| compound | space group | case | experiment | theory | remark | result |
|---|---|---|---|---|---|---|
| Ba1 Sc2 Se6 Sr1 | Cm | - | - | GGA-PBEsol | - | transverse speed of sound in a polycrystal 1.761 km/s; elastic Debye temperature 192.7 K |
| Cd1 La2 O6 Si1 | R-3 | - | - | LAK | - | theoretical band gap 4.40 eV |
| C1 La1 Lu1 N2 O2 | P3m1 | - | - | mBEEF | doubtful | mean electron mass 2.69 electron masses |
| Mg2FeH6 | Fm-3m | at 10 GPa | Mg2FeH6 (Fm-3m) at ambient pressure: volume 7.38 Å³/atom (diffraction) | DFT-LDA | - | volume 6.3 Å³ per atom |
| Cr1 F6 Rb1 | R-3 | - | - | r2SCAN+SOC | - | net moment 0.12 μB per atom |
| C3 Ge1 Si2 | Cm | - | - | HSE03 | - | theoretical band gap 0.88 eV |
| Cd2 Rb2 S4 Sr1 | C2/m | - | - | DFT-LDA | - | theoretical smallest direct gap 1.500 eV |
| Sr3Ca3GeS8 | R-3m | - | - | r2SCAN+rVV10 | - | volume 25.6 Å³ per atom |
| MgBeSn2As4 | I-4 | - | - | r2SCAN meta-GGA | - | bulk modulus 61 GPa |
| B1 Ni2 | C2/m | - | - | SevenNet-0 (machine-learned potential) | without LO-TO splitting | top optical phonon 606 cm⁻¹ |
| Ag2 Ca1 Te2 | P-3m1 | - | - | vdW-DF3-opt2 | - | volume 27.1 Å³ per atom |
| Pb1 Si1 Sn1 Sr2 | Pm | (010) in-plane biaxial strain of -2.4% | - | GGA-PBEsol | - | lowest optical phonon at the zone centre (negative if imaginary) 46.96 cm⁻¹ |
| Ag2 Be1 Si1 Te4 | I-4 | - | - | LAK | - | volume 29.8 Å³ per atom |
| C1 Si1 Sn6 | P3m1 | - | - | PET-OMAD-S (machine-learned potential) | - | energy of formation 0.46 eV per atom |
| Ca1 Ir1 La2 | R3m | at p = 4 GPa | - | HSE06 hybrid DFT | - | volume 33.4 Å³ per atom |
| Er1 F1 O1 | P4/nmm | - | - | DFT-LDA | - | largest spin moment on one atom 2.842 μB |